Computed values

hexagonal Fe₃GaSn₂ (P6/mmm)
functional: r²SCAN
largest spin magnetic moment in an atom-centered sphere: 2.47 μ_B

monoclinic Ti₈VGe₂ (C2/m)
functional: r²SCAN
largest spin magnetic moment in an atom-centered sphere: 1.70 μ_B

orthorhombic Zr₂Fe₅AlB₂ (Pbam)
functional: r²SCAN
largest spin magnetic moment in an atom-centered sphere: 1.97 μ_B
avg. spin splitting (VBM − 1 eV to VBM): 0.026 eV
average spin splitting in the lowest 1 eV of unoccupied states: 0.028 eV
maximum spin polarisation of the current: 41 %

Ba2Fe2O5 (C2/c)
functional: r2SCAN+U
largest spin magnetic moment in an atom-centered sphere: 3.58 μ_B
total energy of the lowest non-AM ordering minus that of the lowest AM ordering: -149 meV per magnetic atom
experiment: BaFeO2.5 (monoclinic vacancy-ordered perovskite, P21/c): ordered moment 3.8 μB (for Fe, 300 K, neutron powder diffraction)

tetragonal Co₃CuAl₄ (P4/mmm)
functional: r²SCAN
largest spin magnetic moment in an atom-centered sphere: 0.68 μ_B

orthorhombic Sc₂InAl (Cmmm)
functional: r²SCAN
largest spin magnetic moment in an atom-centered sphere: 0.34 μ_B
total energy of the lowest non-AM ordering minus that of the lowest AM ordering: -35 meV per magnetic atom

orthorhombic HfTi₅In₆ (Immm)
functional: r²SCAN
largest spin magnetic moment in an atom-centered sphere: 1.01 μ_B

tetragonal Cs₂NiO₂ (I4/mmm)
functional: r2SCAN+U+rVV10
largest spin magnetic moment in an atom-centered sphere: 1.34 μ_B